First-principles data

We ran HSE06 on SiSn (P3m1) and found that its calculated E<sub>gap</sub> is 1.04 eV.
When fluorite-type SrCl2 (Fm-3m) is calculated with optB88-vdW, the calculated E<sub>gap</sub> is 5.28 eV. In experiments on it, the band gap is 7.5 eV (Cl K and L2).